compound  space group  case  method  remark  E_vac − E_CBM [eV]  experiment
ordered WSe1.5S0.5  No. 8  free-standing 2D crystal, layer number N = 1  LDA  doubtful  4.06  -
Sc2In2AlN5  No. 44  (010) surface plane, thickness t = 4.6 Å  PBE  -  3.32  -
InGaSSe  -  substitutional Zn on the Ga site (Zn(Ga)) in a sheet, 1 out of 9  HSE06  doubtful  5.53  -
SrI2  Pnma  (100) surface, 6.3 Å film  PBE  -  2.42  -
Si4H  -  free-standing 2D crystal, outermost H replaced by Br  PBE  -  4.52  -
Sc2InN3  No. 164  (10-10) surface plane, thickness t = 8.4 Å  r²SCAN  -  3.33  -
HfSiSe  No. 129  (100) surface plane, thickness t = 3.6 Å  PBEsol  -  4.83  -
Ga2NP  P3m1  (11-20) surface, 3.5 Å film  PBEsol  -  3.25  -
ordered Hg0.5Zn0.5Se  No. 156  (11-20) surface plane, thickness t = 4.1 Å  LDA  -  4.15  -
SnPbS2  No. 123  (110) surface plane, thickness t = 14.6 Å  r²SCAN  -  3.47  -
GeSiO4  Cmmm  (100) surface, 12.3 Å film  PBEsol  -  5.10  -
ordered Sn0.5Ge0.5S  -  free-standing 2D crystal  PBE  -  3.13  -
SnS  No. 62  (010) surface plane, thickness t = 8.0 Å  PBE0@PBE  -  3.52  SnS (Pnma): electron affinity 3.65 eV (single crystal, 300 K, XPS and IPES)
YBi2SbS6  Cm  sheet, 2 layers  vdW-DF-cx  doubtful  4.96  -
YScO3  No. 11  (010) surface plane, thickness t = 5.6 Å  PBEsol  -  1.45  -
HgInAlO4  No. 160  (11-20) surface plane, thickness t = 8.4 Å  PBE  -  5.11  -
MgHgZnTe3  No. 44  (100) surface plane, thickness t = 8.9 Å  PBE  -  3.83  -
AlGa2N3  No. 44  (100) surface plane, thickness t = 7.9 Å  PBE+D3(BJ)  -  3.78  -
cubic BAs  F-43m  (110) surface, 8.5 Å film  PBEsol  -  4.84  -
WSeTe  -  free-standing 2D crystal  r²SCAN  -  3.38  -
Sc2Te3  R-3m  sheet, 2 layers  LDA  -  5.12  -
Cd5SSe2Te2  R3m  (11-20) surface, 6.7 Å film  PBEsol  -  4.16  -
B2NP  No. 160  (11-20) surface plane, thickness t = 7.2 Å  LDA  -  5.12  -
rock-salt CaTe  Fm-3m  (001) surface, 9.4 Å film  PBEsol+D3(BJ)  -  2.99  CaTe (Fm-3m): electron affinity 3.53 eV (temperature dependence of conductivity and thermionic emission)
α-MoO3  -  free-standing 2D crystal, 2 ML  r²SCAN+rVV10  -  6.86  MoO3 (Pnma): electron affinity 6.4 eV
MgZn2Te3  P3m1  (11-20) surface, 6.5 Å film  r²SCAN  -  3.44  -
ordered Mg0.5Zn0.5O  No. 166  (11-20) surface plane, thickness t = 7.5 Å  PBEsol  -  3.78  -
ordered In0.5Al0.5N  No. 160  (11-20) surface plane, thickness t = 9.9 Å  PBE  -  4.24  -
AlBN2  Cm  (010) surface, 4.0 Å film  PBEsol  -  3.70  -
Al5P3As2  -  (100) film, about 8 Å thick ({110} on the underlying cubic axes), with N for the outermost As  PBEsol  -  3.98  -
ordered In0.8Ga0.2P  No. 160  (11-20) surface plane, thickness t = 4.2 Å  PBE  -  3.60  -
Si3H  -  free-standing 2D crystal, outermost H replaced by Br  HSE06  -  4.33  -